{"formula": "RbCd2BO3Br2", "sg": "R32", "xc": "r2SCAN", "density [g/cm³]": 3.562, "mean distance to the nearest neighbour [Å]": 2.053, "lattice constant a [Å]": 5.271, "lattice constant c [Å]": 30.74, "mean distance from the Cd site to its 3 nearest neighbours [Å]": 2.172}
{"formula": "NaTl2NbSe4", "sg": "I-42m", "xc": "r2SCAN", "remark": "doubtful", "mean electron effective mass [electron masses]": 0.84}
{"formula": "Ag2BiAsO6", "sg": "C2", "xc": "SevenNet-0 (machine-learned potential)", "bulk modulus [GPa]": 76}
{"formula": "Cd3Zr", "sg": "P4/mmm", "xc": "HSE06", "remark": "doubtful: it includes the strain energy of another functional's geometry", "formation energy [eV per atom]": -0.10}
{"formula": "BaNi2As2", "sg": "P-3m1", "xc": "PET-OMat-S (machine-learned potential)", "remark": "without LO-TO splitting", "highest zone-center phonon frequency [cm⁻¹]": 263, "observed": "BaNi2As2 (tetragonal ThCr2Si2-type, I4/mmm): highest zone-centre phonon = 235.2 cm⁻¹ (single crystal, 300 K, polarised Raman scattering)"}
{"formula": "MnReIr10", "sg": "C2/m", "xc": "PBEsol", "remark": "doubtful: it relaxed to a cell whose proportions differ from the given one's by over 8%", "formation energy [eV per atom]": -0.11}
{"formula": "Mg2SnO4", "sg": "Cmc21", "case": "at 5 gigapascals", "xc": "rigid-ion Morse (force field)", "volume [Å³ per atom]": 10.4}
{"formula": "B4P2AsSb", "sg": "P3m1", "xc": "mBEEF", "mean electron effective mass [electron masses]": 0.35}
{"formula": "PdPt2Bi2", "sg": "R-3m", "case": "biaxial ε∥ = -2%, (0001) plane", "xc": "r2SCAN", "lattice constant a [Å]": 4.115, "lattice constant c [Å]": 21.52, "density [g/cm³]": 14.44, "mean distance to the nearest neighbour [Å]": 2.743, "shortest distance from Bi to its first shell of neighbours [Å]": 2.713, "longest distance from Bi to its first shell of neighbours [Å]": 2.859}
{"formula": "Mo3Ru4Al", "sg": "Cmmm", "xc": "r2SCAN", "formation energy [eV per atom]": -0.19}
{"formula": "Zn2SeTe", "sg": "P3m1", "xc": "PBEsol", "hole mass (harmonic mean over directions) [m_e]": 0.233, "shear modulus (Hill average) [GPa]": 25.30, "Young's modulus (Hill average) [GPa]": 65.96, "elastic constant C11 [GPa]": 91.36, "elastic constant C12 [GPa]": 41.32}
{"formula": "HfZr2TiO8", "sg": "Cmm2", "xc": "PET-OMAD-S (machine-learned potential)", "remark": "without LO-TO splitting", "highest zone-center phonon frequency [cm⁻¹]": 768}
{"formula": "Y2S2Te", "sg": "P-3m1", "xc": "TASK", "calculated band gap [eV]": 2.62}
{"formula": "RbLiSnCl6", "sg": "P312", "case": "biaxial ε∥ = -0.8%, (0001) plane", "xc": "PET-OMat-S+D3(BJ) (machine-learned potential)", "lowest optical phonon at the zone centre (negative if imaginary) [cm⁻¹]": 51.21}
{"formula": "Zr6Cr3IrPt2", "sg": "Cmmm", "xc": "r2SCAN", "formation energy [eV per atom]": -0.44}
{"formula": "TiZn2Al", "sg": "P4/mmm", "xc": "r2SCAN", "density of states within about 0.2 eV of the Fermi level [states/eV per atom]": 0.359, "mean Fermi velocity [10⁵ m/s]": 5.485}
{"formula": "MnO", "sg": "Cmc21", "case": "biaxial ε∥ = -2%, (001) plane", "xc": "LDA+U", "net magnetic moment [μB per atom]": 0.00}
{"formula": "Sn2Pt2S7Te", "sg": "Cm", "case": "+3.6% shear deformation between [001] and [010]", "xc": "r2SCAN", "energy relative to the unstrained cell [meV/atom]": 2.148, "shear stress [GPa]": 0.820}
{"formula": "Ag4Li2InGa", "sg": "Cmmm", "case": "lattice fixed to that of Ag4Zn2InGa", "xc": "PET-OMat-S (machine-learned potential)", "remark": "without LO-TO splitting", "highest zone-center phonon frequency [cm⁻¹]": 326}
{"formula": "gamma′-Co4N", "xc": "PBEsol", "lowest optical phonon at the zone centre (negative if imaginary) [cm⁻¹]": 107.2}
{"formula": "CdZn3Se2Te2", "sg": "Cm", "xc": "Stillinger-Weber (force field)", "lowest optical phonon at the zone centre (negative if imaginary) [cm⁻¹]": 71.05}
{"formula": "CsRbK2Cl4", "sg": "P2/m", "xc": "BEEF-vdW", "calculated band gap [eV]": 4.88}
{"formula": "Hg2Mg4SeTe5", "sg": "P3m1", "case": "-0.8% [11-20] uniaxial strain", "xc": "PBEsol", "calculated band gap [eV]": 0.00}
{"formula": "CaGeSeO6", "sg": "P312", "xc": "SevenNet-0 (machine-learned potential)", "remark": "without LO-TO splitting", "highest zone-center phonon frequency [cm⁻¹]": 706}